DFT-r2SCAN gives Co18Ni14IrCu11 (R-3m) a volume of 10.9 Å³ per atom.
DFT-r2SCAN predicts that UTaC2 (P63/mmc) has a volume of 12.8 Å³ per atom.
r²SCANh gives ZnAlBO4 (Pnma) a volume of 8.7 Å³ per atom.
r²SCAN+U gives Mg2HfV2O6 (Pnma) a volume of 10.7 Å³ per atom.
r²SCAN+rVV10 gives Li2V7Si4S16 (Pm) a volume of 17.9 Å³ per atom.
DFT-r2SCAN predicts that Li7Nb9O18 (Cm) has a volume of 10.3 Å³ per atom.
DFT-r2SCAN gives Ca2Hf2ZrC3O2 (I4/mmm) a volume of 13.1 Å³ per atom.
DFT-r2SCAN predicts that BaB4C2N2 (Cmce) has a volume of 13.7 Å³ per atom.
DFT-HSE06 gives NaYO2 (P6_3/mmc) a volume of 14.0 Å³ per atom. Measurements on NaYO2 (C2/c) find a volume of 13.62 Å³/atom (diffraction).
DFT-r2SCAN gives HfPd6Sn (P4/mmm) a volume of 15.9 Å³ per atom.
DFT-HSE06 gives trigonal HfMo2O8 (P-3m1) a volume of 17.6 Å³ per atom.
r²SCAN+rVV10 gives antifluorite Rb2Te (Fm-3m) a volume of 51.0 Å³ per atom.